When NaInS2 (P-3m1) is calculated with PBEsol, the Γ-point frequency of the computational cell's topmost phonon branch is 283.1 1/cm.
We ran AM05 on NbTa$_{2}$W$_{3}$ (P2/m) (remark: doubtful: it includes the strain energy of another functional's geometry) and found that its formation energy from the elements is -0.04 eV atom⁻¹.
When Rb$_{2}$K$_{2}$AuICl$_{2}$ (P2/m) is calculated with r2SCAN, the computed electronic band gap is 3.41 eV.
We ran MACE-MPA-0 (machine-learned potential) on LuAgO (P4/nmm) and found that its Γ-point frequency of the computational cell's topmost phonon branch is 560.9 1/cm.
We ran r2SCAN on MgTl2Se4 (P-42m) and found that its electron effective mass m* is 0.10 m0.
We ran r2SCAN on CaF2-type NiSi$_{2}$ and found that its density of states within about 0.2 eV of the Fermi energy is 0.272 states/eV per atom, its average band velocity magnitude at E$_{F}$ is 6.645 10⁵ m/s, its orientationally averaged unscreened plasma frequency is 5.335 eV and its ρ$_{0λ}$ averaged over transport directions is 13.88 10⁻¹⁶ Ω m². In the lab, NiSi2 (Fm-3m) shows a plasma energy of 4.6 eV (Drude fit to optical constants).
When Cu$_{3}$TaS$_{3}$Te (R3m) is calculated with BEEF-vdW, the directionally averaged hole effective mass (harmonic mean) is 0.680 m0.
When TaNbPt$_{2}$S$_{6}$Se$_{2}$ (Cm) (-1.5% biaxial strain in the (001) plane) is calculated with LDA, the density of states within about 0.4 eV of the Fermi energy is 0.409 states/eV per atom.
We ran PBEsol on Sr$_{3}$GeO$_{5}$ (P-43m) (at 10 GPa) (remark: without LO-TO splitting) and found that its highest-frequency Γ mode without LO–TO splitting is 795 1/cm.
We ran HSEsol on In$_{2}$PdNi (P4/mmm) (+2.25% shear strain between [001] and [100]) and found that its density of states within about 0.2 eV of the Fermi energy is 0.315 states/eV per atom, its average band velocity magnitude at E$_{F}$ is 9.640 10⁵ m/s, its E(ε) − E(0) is 1.908 meV atom⁻¹ and its shear stress is 1.552 GPa.
When NaCl-type WN is calculated with PBEsol, the density of states within about 0.2 eV of the Fermi energy is 0.636 states/eV per atom, the average band velocity magnitude at E$_{F}$ is 8.414 10⁵ m/s and the total energy with respect to the WC structure type is 401.7 meV atom⁻¹.
We ran r2SCAN+D3(BJ) on TlNbO4 (P2/c) and found that its formation energy from the elements is -2.06 eV atom⁻¹.